Computed values

When tetragonal ZnHfBi (P4/nmm) is calculated with HISS, the lowest zone-center optical phonon frequency (negative if imaginary) is 70.32 cm-1. We ran r2SCAN meta-GGA on Pb5S3Se2 (R-3m) (-3% uniaxial strain along [0001]) and found that its average lateral strain is 1.046 %. We ran HSE06 hybrid DFT on trigonal Ga5In3N6As2 (P3m1) and found that its density of states N(E) averaged over approximately EF ± 0.4 eV is 0.077 states/eV per atom. We ran DFT (PBEsol) on Zr2Ta2Au (I4/mmm) and found that its elastic constant C33 is 169.2 GPa, its elastic constant C44 is 67.26 GPa, its Drude plasma energy ħω_p averaged over directions is 4.400 eV, its free-carrier plasma energy in the ab plane is 4.693 eV, its c-axis unscreened plasma energy is 3.744 eV and its ρ0λ averaged over transport directions is 10.39 10⁻¹⁶ Ω m². When monoclinic HfNb4 (C2/m) is calculated with r2SCAN meta-GGA, the density of states N(E) averaged over approximately EF ± 0.2 eV is 1.379 states/eV per atom. We ran DFT (PBEsol) on trigonal CdTiTeO6 (P312) and found that its effective mass of electrons is 0.43 mₑ. We ran r²SCAN+D3(BJ) on triclinic H2InBr5 (P1) (on the lattice of H2GaBr5) (remark: without LO-TO splitting) and found that its highest optical phonon frequency at Γ is 2389 cm-1. We ran r2SCAN meta-GGA on tetragonal Ti2PtRhCu2Al2 (P-4m2) and found that its phonon-limited basal-plane resistivity at 300 K is 68.70 micro-ohm cm, its ρph(300 K) along c is 69.09 micro-ohm cm, its electron-phonon coupling parameter is 0.556 and its electronic mean free path ℓ at 300 K is 2.375 nm. When orthorhombic SnGe5Pb2 (Cmm2) is calculated with HSE06 hybrid DFT, the computed electronic band gap is 0.00 eV. Measurements on unstrained TaAs (non-centrosymmetric body-centred tetragonal, I41md) find a highest zone-centre phonon of 260.9 cm⁻¹ (single crystal, 300 K, polarized Raman scattering). We ran SevenNet-0+D3(BJ) (machine-learned potential) on tetragonal TaAs (I4_1md) (+0.5% uniaxial strain along [001]) (remark: without LO-TO splitting) and found that its highest optical phonon frequency at Γ is 227 cm-1. When Ti5TaN6 (P-3m1) is calculated with HSE06 hybrid DFT, the volume is 9.5 A^3/atom. When orthorhombic MgHgBeS3 (Imm2) (-3% biaxial strain in the (001) plane) is calculated with HSEsol+SOC (remark: without LO-TO splitting), the highest optical phonon frequency at Γ is 575 cm-1. We ran r2SCAN meta-GGA on trigonal ZnGeTeO6 (P312) and found that its formation enthalpy is -1.43 eV atom⁻¹. We ran HSE06 hybrid DFT on Mg2Hg2Se3Te (P3m1) (-1% biaxial strain in the (0001) plane) and found that its computed electronic band gap is 0.84 eV. When cubic Sr3YO (Pm-3m) is calculated with DFT-LDA (remark: without LO-TO splitting), the highest optical phonon frequency at Γ is 191 cm-1. We ran DFT (PBEsol) on hexagonal NbMoCN (P-6m2) and found that its compression modulus is 340 GPa. We ran DFT (PBEsol) on Rb2LiOCl (P4/mmm) and found that its volume is 23.5 A^3/atom. We ran r2SCAN meta-GGA on monoclinic InGaAsP (Cc) and found that its volume is 24.1 A^3/atom. We ran GLLB-SC on Ca6SeSTe4 (C2/m) and found that its computed electronic band gap is 3.07 eV. We ran r2SCAN meta-GGA on MoFe2Rh (I4/mmm) (remark: doubtful) and found that its density of states N(E) averaged over approximately EF ± 0.2 eV is 0.887 states/eV per atom, its mean carrier speed at the Fermi energy is 3.639 10⁵ m/s, its electron spin polarization in an energy window around EF is -46.78 %, its VRH shear modulus G is 63.79 GPa, its Young's modulus (Voigt–Reuss–Hill average) is 173.3 GPa and its elastic constant C11 is 247.4 GPa. When monoclinic MoWO4Cl4 (Pm) is calculated with r²SCAN+rVV10, the Mo–neighbour distance averaged over the 2 closest atoms is 1.729 Å. When orthorhombic Ta2Cu (Fmmm) is calculated with HSE06 hybrid DFT, the formation enthalpy is 0.09 eV atom⁻¹. When monoclinic W7Ir (C2/m) is calculated with SevenNet-0 (machine-learned potential), the formation enthalpy is -0.07 eV atom⁻¹. When monoclinic TiSn2Se6 (C2/m) is calculated with DFT-LDA, the volume is 23.3 A^3/atom. When InAl3N3As (Pm) is calculated with r2SCAN meta-GGA, the density of states N(E) averaged over approximately EF ± 0.2 eV is 0.048 states/eV per atom. When tetragonal HfZrGe2O8 (I-4m2) (+3% biaxial strain in the (100) plane, other dimensions held) is calculated with ωB97X, the computed electronic band gap is 10.92 eV. We ran SOGGA on orthorhombic MgHfNiPd (Cmm2) and found that its volume is 16.0 A^3/atom. When hexagonal MgPt2 (P-62m) is calculated with r2SCAN meta-GGA, the volume is 15.4 A^3/atom. When tetragonal AgSbSn (I4mm) is calculated with r2SCAN meta-GGA, the ρ is 7.979 g/cm³, the mean NN distance is 3.052 Å, the lattice constant a is 3.270 Å, the unit cell dimension c is 13.56 Å and the mean bond length between the Sb site and its 12 nearest neighbours is 3.317 Å. We ran HSE06 hybrid DFT on tetragonal SrCu2O2 (I4_1/amd) (remark: without LO-TO splitting) and found that its highest optical phonon frequency at Γ is 605 cm-1. We ran HLE17 on tetragonal Sr2CdO3 (I4/mmm) (remark: doubtful) and found that its harmonic average of the effective mass of holes over crystal directions is 1.716 mₑ. We ran r2SCAN meta-GGA on orthorhombic FrLiHgTeSe (C222_1) (remark: without LO-TO splitting) and found that its highest optical phonon frequency at Γ is 283 cm-1.